PBEsol predicts that a Zn_Ni center in NiCuSrP₂ (I4̄m2, no. 119) (substitution level 1/5) has a ΔE_sub of 0.99 eV. PBEsol predicts that InZn₃Y₄ (R3̄m, no. 166) has a near-Fermi-level density of states (DOS, window half-width ≈ 0.4 eV) of 0.820 states/eV per atom. r2SCAN+SOC predicts that Pt₈W (I4/mmm, no. 139) (remark: doubtful: it includes the strain energy of another functional's geometry) has an enthalpy of formation of -0.18 eV per atom. HSE06 gives Ga₂Mg₄Sr(100) (Cmmm, no. 65) (slab thickness = 9.0 Å) a vacuum work function of 3.27 eV. SG4 gives a Cu_Zn[0] center in ZnCuLa₄ (P4/mmm, no. 123) (relative to the pure elements, supercell of 24 atoms) (remark: doubtful: it includes the strain energy of another functional's geometry) a formation energy E_f of 0.50 eV. r2SCAN gives an In_Au center in AuZr (P4/nmm, no. 129) (substitution level 1/16) a lattice constant a of 3.548 angstrom, a c-axis length of 6.378 angstrom, an avg. dopant–NN distance (14 neighbors) of 3.165 angstrom and a ΔV_atom/V_atom of 0.768 %. HISS predicts that CdSn₂S₃ (I4/mmm, no. 139) has a volume of 23.8 A^3/atom. r2SCAN predicts that Cd₃MgSTe₃(112̄0) (R3m, no. 160) (slab thickness = 11.2 Å) has a surface energy γ of 0.28 J m⁻². AM05 predicts that CuAuBa₂(010) (Amm2, no. 38) (slab thickness = 4.5 Å) (remark: doubtful: it includes the strain energy of another functional's geometry) has a surface energy γ of 0.74 J m⁻². BEEF-vdW gives ZrSc₅P₆(010) (C2/m, no. 12) (slab thickness = 5.6 Å) (remark: doubtful: it includes the strain energy of another functional's geometry) a surface energy γ of 1.62 J m⁻². HSE06 gives MgGaAlSe2TeS (P1) a bulk modulus B0 of 49 GPa. SevenNet-l3i5 (machine-learned potential) gives rutile SnO2 (P42/mnm) a volume of 12.6 A^3/atom. Measurements on it find a volume of 11.92 Å³/atom (diffraction). LDA predicts that W₆Ta(101) (I4/mmm, no. 139) (slab thickness = 9.4 Å) has a near-Fermi-level density of states (DOS, window half-width ≈ 0.2 eV) of 0.874 states/eV per atom. PET-OMAD-S (machine-learned potential) gives Ta substituting for W in W2OF8 (C2/m) (1 in 6) (remark: doubtful: it includes the strain energy of another functional's geometry) a ΔE_sub of -3.62 eV. HSE03 gives TiPt₂Ni₂Si₃ (P2, no. 3) a computed bandgap energy of 0.00 eV. PBEsol predicts that a neutral Ne interstitial in PtSe (P42/m) (32-atom cell, Se-rich) has a formation energy E_f of 2.79 eV.